Computed values

DFT (PBEsol) predicts that PtSiS (space group #29) (at a pressure of 10 GPa) has a static k value of 18.5.

DFT (PBEsol) predicts that ScMoN₃ (space group #40) (remark: doubtful) has a static k value of 33.9.

DFT (PBEsol) gives NaScGeO₄ (space group #82) a static k value of 6.3.

r2SCAN meta-GGA predicts that CsMgN3O6 (space group R3) has a static k value of 6.1.

DFT (PBEsol) predicts that MgBe₃O₄ (space group #8) has a static k value of 8.5.

r2SCAN meta-GGA predicts that Ba₆ZrSe₅S₃ (space group #42) has a static k value of 13.6.

r²SCAN+D3(BJ)-ATM gives SrCaO2 (space group I41/amd) (+1.5% uniaxial strain along [110]) a static k value of 20.7.

r2SCAN meta-GGA predicts that RbNaCd2P2 (space group P4mm) (on the lattice of RbNaMg2P2) (remark: doubtful) has a static k value of 17.7.

r²SCAN+D4 predicts that AcSCl (space group F-43m) (+1% biaxial strain in the (111) plane) has a static k value of 11.9.

DFT (PBEsol) predicts that Ba2Ag2Cd2S5 (space group C2/m) (remark: doubtful) has a static k value of 15.8.

r2SCAN meta-GGA predicts that AgPN₂ (space group #122) (at a pressure of 12 GPa) has a static k value of 10.2.

DFT (PBEsol) predicts that K2NaAs (space group F-43m) (remark: doubtful) has a static k value of 19.0.

r²SCAN+D3(BJ) gives SrAlGaTe₄ (space group #23) a static k value of 11.8.

When HfO2 (phase not stated) is measured, the static permittivity is 25 (298 K). DFT (PBEsol) gives hafnium oxide (space group #60) a static k value of 23.0.

Experiment gives LuF3 (Pnma) a static permittivity of 16.11 (along c, 295 K, polarized infrared reflectance). DFT (PBEsol) gives lutetium fluoride (space group #221) (initially R3̄c) a static k value of 6.5.

r2SCAN meta-GGA predicts that MgCdZn₃S₅ (space group #160) has a static k value of 8.3.